First-principles data

brookite (titania) by DFT-PBE => volume per atom 11.0 Å3/atom; vs experiment: volume 10.72 Å³/atom (diffraction)
Al1 Ga1 In1 Sb3 (space group P3m1) by PET-OMAD-S+D3(BJ) (machine-learned potential) => lowest zone-center optical phonon frequency (negative if imaginary) 31.77 1/cm
Al5 Ga1 Sb6 (space group Pm), Ga(Al)^0 (site 3 of 5), relative to the pure elements, supercell of 24 atoms by PBE+D3 (remark: doubtful: it includes the strain energy of another functional's geometry) => E_form 0.02 eV
Al2 C1 S1 (space group P3m1) by DFT-PBE => lowest zone-center optical phonon frequency (negative if imaginary) 147.8 1/cm
ordered Ga0.2Al0.8P (space group I-4) by DFT (r2SCAN) (remark: doubtful: it includes the strain energy of another functional's geometry) => E_f -0.70 eV/atom
(100) Ag3 Pd1 surface (space group I4/mmm), 8.2 Å thin film by revPBE => density of electronic states g(E) within roughly 0.2 eV on either side of the Fermi level 0.283 states/eV per atom
ordered Al0.25In0.75P (space group P-43m) by SevenNet-0 (machine-learned potential) => arithmetic mean of the Voigt and Reuss shear moduli 28.48 GPa, aggregate Young's modulus Y (VRH) 73.87 GPa, energy of mixing ΔE_mix (reference states: AlP and InP, both in space group F-43m) 5.904 meV per atom, isotropic Poisson ratio (VRH) 0.297, hardness (Vickers, empirical estimate) 4.301 GPa, speed of sound (longitudinal, polycrystalline) 4.887 km s⁻¹
BiSb3Se2Te4 (space group Cm), sheet, 1 layer by PBE+D3 => ionization potential (IP) 4.96 eV
F12 Mn1 Sb2, two-dimensional crystal by hybrid DFT (HSE06) => E_vac − E_CBM 5.50 eV
ordered GaSe0.75S0.25 (space group P3m1), Se(S)^0, 32-atom simulation cell by DFT (LDA) => theoretical largest energy gap near the Fermi level 0.727 eV, theoretical energy separation between the highest filled and lowest empty states 0.727 eV
(110) ordered Hf0.5Zr0.5C surface (space group P4/mmm), 9.3 Å thin film by DFT-PBEsol => work function Φ 4.10 eV
CdHg2ZnS4 (space group Cm) by DFT-PBE => lattice constant a 13.72 angstrom, lattice parameter b 4.116 angstrom, lattice parameter c 7.161 angstrom, crystallographic density Dx 5.894 g cm⁻³, ⟨dNN⟩ 2.470 angstrom, angle β between the conventional lattice vectors a and c 99.72 degrees